First-principles data

Zn2CdMgS4 (I-42m, tetragonal), uniaxial strain ε = -0.75% along [110] by DFT-PBEsol => theoretical direct gap Eg,dir 1.979 eV
Al3GaPAs3 (Pmm2, orthorhombic) by DFT-PBEsol => average electronic part of the relative permittivity 9.959, polarization-averaged long-wavelength refractive index 3.156
SrO2 (Immm) by DFT-r2SCAN (remark: without LO-TO splitting) => highest phonon wavenumber at q = 0 (without LO–TO splitting) 882 1/cm [lab value: SrO2 (I4/mmm): highest zone-centre phonon 865 cm⁻¹ (powder, Raman)]
In2CuAuO4 (P-6m2, hexagonal) by TASK => theoretical band gap Eg 1.1 eV
CuPdRhTi (Pmmm, orthorhombic) by DFT-r2SCAN => bulk modulus B0 204 GPa
Ag3PdNi (P2/m), at 4 GPa by DFT-r2SCAN => near-Fermi-level density of states (DOS, window half-width ≈ 0.2 eV) 0.516 states/eV per atom
NiTa8Si3 (P422, tetragonal) by MACE-MPA-0 (machine-learned potential) => c44 104.8 GPa, polycrystalline Poisson's ratio ν (Hill average) 0.316, longitudinal sound speed in the polycrystalline material 5.196 km s⁻¹, polycrystalline transverse sound velocity 2.696 km s⁻¹, ΘD (elastic) 356.3 K
In3AlS4Se2 (Cm, monoclinic) by DFT-r2SCAN => formation energy -0.8 eV atom⁻¹
HfMoSn2S8 (C2/m) by PET-OMat-S (machine-learned potential) => formation energy -0.7 eV atom⁻¹
SnCuSeS2 (C2/m, monoclinic) by DFT (LDA) => near-Fermi-level density of states (DOS, window half-width ≈ 0.2 eV) 0.439 states/eV per atom
AuNi4 (C2/m, monoclinic) by DFT-HSE06 => magnetic moment 0.7 μB per atom
AgZnSn (F-43m) by TPSS => near-Fermi-level density of states (DOS, window half-width ≈ 0.2 eV) 0.346 states/eV per atom, mean carrier speed at the Fermi energy 11.60 10⁵ m/s
rhombohedral BiBa2SbO6 by DFT-r2SCAN => formation energy -2.2 eV atom⁻¹
SnAg2MgSe4 (I-42m, tetragonal) by DFT-r2SCAN (remark: without LO-TO splitting) => highest phonon wavenumber at q = 0 (without LO–TO splitting) 280 1/cm
GaY (Cmcm, orthorhombic) by rev-vdW-DF2 => volume 24 A^3/atom [lab value: volume 23.79 Å³/atom (diffraction)]
NbO-type WN, biaxially strained by +1% in the (001) plane by DFT (LDA) => near-Fermi-level density of states (DOS, window half-width ≈ 0.2 eV) 0.301 states/eV per atom, E(ε) − E(0) 6.670 meV atom⁻¹, half-trace of the in-plane stress tensor (compression negative) 9.586 GPa